Calculated properties

ScRhIrSi2 (I-4m2), 193Ir Mössbauer effect by r²SCAN → quadrupole splitting (Ir) 0.46 mm/s, field gradient Vzz (Ir) 2.96 ×10²¹ V/m², field gradient's asymmetry (Ir) 0.00
VMoN2 (P63/mmc) by r²SCAN (remark: The state that began with all its spins parallel has lost its moments, and lies 107 meV per spin above this order in r2SCAN, which is far less than parallel spins do in the model. So its spins don't follow the model, and none of these values can be relied on) → Curie Weiss temperature -1610 K
Zr2MnCoIr2Al2 (P-4m2) by r²SCAN with spin–orbit coupling → orbital moments (spins along c, Zr) -0.008 μB, orbital moments (spins along c, Mn) 0.023 μB, orbital moments (spins along c, Co) 0.037 μB, orbital moments (spins along a, Zr) -0.012 μB, orbital moments (spins along a, Mn) 0.021 μB, orbital moments (spins along a, Co) 0.040 μB
half-Heusler yttrium palladium bismuthide by GW (G0W0 from HSE06) → calculated least direct gap 0.19 eV, calculated band gap with spin-orbit coupling 0.10 eV, calculated least direct gap with spin-orbit coupling 0.10 eV; vs lab value: band gap 0.1 eV (4.6 K, scanning tunnelling spectroscopy)
Sc4IrPt3 (Pmmm), 193Ir Mössbauer effect by r²SCAN → quadrupole splitting (Ir) -1.01 mm/s, field gradient Vzz (Ir) -6.33 ×10²¹ V/m², field gradient's asymmetry (Ir) 0.45
Au3InGa7 (R-3c), 197Au Mössbauer effect by r²SCAN → quadrupole splitting (Au) 1.60 mm/s, field gradient Vzz (Au) 14.1 ×10²¹ V/m², field gradient's asymmetry (Au) 0.69
NaRhZrO4 (Imma), Nb_Zr, in the growth that favours it most by r²SCAN with HSE06 band edges → formation energy with Fermi level in mid gap 0.68 eV
Ba2Nb2O7 (Cmc21), interstitial Ba, in the growth that favours it most by r²SCAN with HSE06 band edges → formation energy with Fermi level in mid gap 0.30 eV